DFT results

* La3NbO7 (Pnma): evGW0@r²SCAN theoretical VBM–CBM gap 5.09 eV [expt.: La3NbO7 (phase not stated): band gap = 3.9 eV (powder)]
* Zn5MnPt6 (Immm): HSE12 (remark: not the ground state) theoretical VBM–CBM gap 0.00 eV
* α-Ti3C2Si, (10-10) in-plane biaxial strain of +2%: HSE06 hybrid DFT theoretical VBM–CBM gap 0.00 eV [expt.: unstrained Ti3C2Si (P63/mmc): band gap = 0 eV (a metal, no gap)]
* Cs2CdF4 (I4/mmm), lattice parameters set to Cs2MnF4 values: DFT-LDA theoretical VBM–CBM gap 3.66 eV
* SrNiSO6 (P312): GW (G0W0 from PBE) theoretical VBM–CBM gap 2.40 eV
* YPt4Ag (F-43m): PBEsol+U theoretical VBM–CBM gap 0.00 eV
* W3GaC2 (P63/mmc), -2.4% biaxial strain in the (0001) plane, other dimensions held: HSE06 hybrid DFT theoretical VBM–CBM gap 0.00 eV
* Ba2AgLiTe2F2 (P-4m2): HLE16 theoretical VBM–CBM gap 3.14 eV
* C5RuSe5 (C2/c): DFT-LDA theoretical VBM–CBM gap 1.17 eV
* Cr3NbHf2N6 (P3m1): DFT-LDA theoretical VBM–CBM gap 0.00 eV
* LiCu2SbSe4 (I-42m): HSE06 hybrid DFT theoretical VBM–CBM gap 0.71 eV
* Nb6CoPt (Pm-3): HSE06 hybrid DFT theoretical VBM–CBM gap 0.00 eV